First-principles data

gallium(II) sulfide in P63/mmc, No. 194, wurtzite starting geometry by PBE+D3(BJ) -> average DOS within approximately ±0.2 eV of the Fermi level 0.372 states/eV per atom, avg. Fermi velocity vF 6.653 10⁵ m/s
NbV3O8 in Cm, spins ferromagnetic by HSE06 -> largest single-site spin moment (m_max) 1.355 Bohr magnetons
ordered Ta0.5Nb0.5P in Pmm2, No. 25, Pmm2 ordering, 12% unlike pairs by PET-OMAD-S (machine-learned potential) -> relative energy vs. the Pmm2 ordering with 25% heteroatomic pairs 0.852 meV atom⁻¹
Ni2SiO4 in Fd-3m, +1.2% biaxial strain in the (111) plane by AM05 -> largest single-site spin moment (m_max) 1.548 Bohr magnetons [observed: unstrained Ni2SiO4 (Pnma): ordered moment = 2.08 μB (for Ni, 2 K, neutron powder diffraction)]
Cd2O6SiTi in Fm-3m, No. 225, in the Ca2TiSiO6 lattice by PW91 -> theoretical smallest valence-to-conduction band gap at the same k-point 0.519 eV
lithium nickel oxide in C2/m, No. 12, under biaxial strain of +3% in the (100) plane by PBEsol -> average DOS within approximately ±0.2 eV of the Fermi level 0.548 states/eV per atom, avg. Fermi velocity vF 1.613 10⁵ m/s, spin polarization near the Fermi level 99.65 %, largest single-site spin moment (m_max) 0.739 Bohr magnetons, average in-plane stress (tensile positive) 5.351 GPa
lanthanum lutetium oxide in P3m1, No. 156, ε_[0001] = +0.8%, uniaxial by HSE06@PBE -> theoretical band gap Eg 5.98 eV [observed: LaLuO3 (Pnma): optical gap = 5.6 eV (at an unstated temperature, on a single crystal)]
AsBGaP in R3m, No. 160 by PBEsol (remark: without LO-TO splitting) -> highest Γ-point phonon frequency 712 cm-1
MgGeN2 in P3m1, +3% uniaxial strain along [0001] by PBEsol (remark: without LO-TO splitting) -> highest Γ-point phonon frequency 803 cm-1
TaNb7N8 in Fmm2 by LAK -> average DOS within approximately ±0.4 eV of the Fermi level 0.076 states/eV per atom
IrMoO5 in Amm2, No. 38 by MACE-MPA-0 (machine-learned potential) -> polycrystalline shear modulus in the Voigt-Reuss-Hill approximation 49.37 GPa, modulus of elasticity (Hill average) 133.6 GPa, Hill-averaged Poisson ratio 0.353, longitudinal wave speed cL in a polycrystal 5.817 km/s, speed of sound (shear waves, polycrystal) 2.775 km/s, ΘD (elastic) 389.1 K
SrCaTe2 in P4/mmm by PET-OMat-S (machine-learned potential) -> polycrystalline shear modulus in the Voigt-Reuss-Hill approximation 21.57 GPa, modulus of elasticity (Hill average) 53.87 GPa, elastic stiffness c11 62.92 GPa, elastic stiffness c12 30.33 GPa, elastic stiffness c13 13.83 GPa, elastic stiffness c33 79.74 GPa
β-germanium nitride, under biaxial strain of -3.6% in the (0001) plane by PBEsol -> total (electronic + ionic) dielectric constant 10.8 [observed: Ge3N4 (amorphous): static permittivity = 8 (CVD film)]
Al2LuO6Y in Pm, No. 6 by r2SCAN -> theoretical band gap Eg 4.43 eV
ordered W0.5Mo0.5S1.5Se0.5, ultrathin sheet by r2SCAN (remark: doubtful) -> electron affinity χ 4.35 eV
ordered ReS1.5Te0.5 in P3m1, No. 156 by rSCAN -> magnetization M 0.11 μ_B/atom
Hf2KLaO6 in Fm-3m, No. 225 by HSE06@PBE -> theoretical smallest valence-to-conduction band gap at the same k-point 4.931 eV
Ag2Cu3NiSn2 in Pm, No. 6, under biaxial strain of -3% in the (100) plane by PBE (remark: doubtful) -> E_strained − E_unstrained 8.902 meV atom⁻¹
terbium dihydride in Fm-3m, No. 225 by CHGNet 0.3.0 (machine-learned potential) (remark: not the ground state) -> atomic volume 12.0 Å^3/atom [observed: volume = 12.03 Å³/atom (diffraction)]
ordered Mg0.125Zn0.875Te in Pm, No. 6 by SevenNet-l3i5 (machine-learned potential) -> lowest Γ-point phonon frequency excluding acoustic modes (imaginary reported as negative) 31.77 cm-1
diniobium carbide in R-3m, No. 166 by PBEsol -> mass per unit volume 7.876 g cm⁻³, avg. NN distance rNN 2.167 Å, a-axis lattice constant 3.123 Å, unit-cell parameter c 14.81 Å, average distance from the Nb site to its 3 nearest neighbors 2.167 Å [observed: Nb2C (hexagonal close-packed L'3, P63/mmc): density = 7.796 g/cm³ (x-ray)]
cristobalite-like boron arsenate, ε_[110] = +3%, uniaxial by PBE0@PBE -> theoretical smallest valence-to-conduction band gap at the same k-point 7.456 eV
beta-silicon nitride in P63/m, No. 176, ε_[0001] = +3%, uniaxial by PET-OMat-S (machine-learned potential) -> E_strained − E_unstrained 13.20 meV atom⁻¹, uniaxial stress (tension positive) 13.05 GPa
BiKO6Ti2 in P4/mmm, No. 123, 5 GPa by PET-OMat-S (machine-learned potential) -> atomic volume 11.8 Å^3/atom